Calculated properties

BaSnZr2O6 (Pmm2), -2.4% biaxial strain in the (010) plane; DFT-r2SCAN; conduction-band effective mass 0.81 m_0
Ca3Pb (Pm-3m), +2% (110) biaxial strain, out-of-plane dimension fixed; PET-OMat-S (machine-learned potential); strain energy per atom 4.898 meV per atom; mean in-plane stress (negative in compression) 1.127 GPa
SnGeC14 (Imm2); PET-MAD-S 1.6 (machine-learned potential); polycrystalline shear modulus in the Voigt-Reuss-Hill approximation 139.3 GPa; VRH Young's modulus 358.4 GPa
Li2Pt7Pd7 (C2), +0.5% isotropic strain within the (001) plane; DFT-PBEsol; near-Fermi-level density of states (DOS, window half-width ≈ 0.4 eV) 1.034 states/eV per atom; strain energy per atom 0.747 meV per atom; mean in-plane stress (negative in compression) 1.869 GPa
NbMoRuCo (Pmmm), +2.4% (001) biaxial strain, out-of-plane dimension fixed; DFT-PBE; avg. NN distance rNN 2.746 angstrom; shortest bond length from Co to its first coordination sphere 2.746 angstrom; longest Co bond length in the first coordination shell 2.819 angstrom
sodium bismuthate (R3c), initial space group R3c; DFT-PBEsol; conduction-band effective mass 0.66 m_0
CuMnO2 (P4/mmm); CHGNet 0.3.0 (machine-learned potential); mean atomic volume 10.5 Å³ per atom [measured: CuMnO2 (C2/m): volume 11.38 Å³/atom (diffraction)]
LuYO3 (P3m1); SevenNet-0 (machine-learned potential); lowest Γ-point phonon frequency excluding acoustic modes (imaginary reported as negative) 110.4 cm^-1
Y2GaAl3N6 (P3m1); DFT (LDA); conduction-band effective mass 0.41 m_0
RuMo3Si8 (Cmmm), uniaxial [010] strain of +1%; PET-OMat-S (machine-learned potential); mean atomic volume 15.4 Å³ per atom
ZrTi3O8 (C222), uniaxial strain ∥ [010]: +1.5%, transverse dimensions constant; rev-vdW-DF2; conduction-band effective mass 0.69 m_0
TiW3 (P2/m); r2SCAN+rVV10; mean atomic volume 15.7 Å³ per atom